Simulation summary

Formula	Space group	System	Method	Remark	Result	experiment
WS<sub>2</sub>	P6<sub>3</sub>/mmc, No. 194	+1.5% uniaxial strain along [1-100], other dimensions held	HSE06@PBE	-	theoretical E<sub>gap</sub> 1.3 eV	WS2 (layered van der Waals crystal, P63/mmc): band gap = 1.4 eV (300 K, ionic liquid-gated ambipolar transistor transfer curves)
MgZn<sub>3</sub>S<sub>2</sub>Se<sub>2</sub>	P3m1, No. 156	+1% uniaxial strain along [1-100]	optB88-vdW	-	theoretical E<sub>gap</sub> 1.8 eV	-
VSSe	-	freestanding sheet	DFT-PBE	-	density of states within about 0.2 eV of the Fermi energy 0.365 states/eV per atom; spin polarisation in the vicinity of the Fermi level -10.74 %; maximum local spin moment 0.838 μ_B	-
ZrHf<sub>2</sub>N<sub>4</sub>	R3m, No. 160	-	DFT-PBE	-	harmonic average of the effective mass of holes over crystal directions 0.633 m0	-
delta-Pd<sub>2</sub>Al<sub>3</sub>	-	-1.5% biaxial strain in the (11-20) plane	PET-OMat-S (machine-learned potential)	-	atomic volume 16 Å³ per atom	-
InGa2P3	P3m1	-1.2% biaxial strain in the (11-20) plane	DFT-PBE	-	strain energy 3.127 meV/atom; average in-plane stress (tensile positive) -1.860 GPa	-
w-BN	P6<sub>3</sub>mc, No. 186	+1% uniaxial strain along [0001]	DFT-PBEsol	without LO-TO splitting	highest optical phonon frequency at Γ 1109 1/cm	unstrained BN (hexagonal, AA' stacking, P63/mmc): highest zone-centre phonon = 1366 cm⁻¹ (Raman spectroscopy)
rock salt InTe	-	-	MACE-MPA-0 (machine-learned potential)	-	formation enthalpy -0.3 eV per atom	InTe (I4/mcm): formation enthalpy = -17.2 kcal/mol (298 K)
anatase-type ZrO<sub>2</sub>	I4<sub>1</sub>/amd, No. 141	-	HSE06@PBE	-	theoretical minimum direct band gap 6.146 eV	ZrO2 (monoclinic, P21/c): smallest direct gap = 5.3 eV (electron energy loss spectroscopy)
YSc<sub>2</sub>Al<sub>2</sub>N<sub>5</sub>	Imm2, No. 44	-	r2SCAN+rVV10+SOC	-	atomic volume 11 Å³ per atom	-
4H-Ge	P63/mmc	+2.25% biaxial strain in the (0001) plane, other dimensions held	DFT (LDA)	without LO-TO splitting	highest optical phonon frequency at Γ 282 1/cm	unstrained Ge (Fd-3m): highest zone-centre phonon = 301 cm⁻¹ (Raman spectroscopy)
WCl6	Im-3m	-0.5% biaxial strain in the (001) plane	DFT (LDA)	-	strain energy 0.653 meV/atom; average in-plane stress (tensile positive) -0.190 GPa	-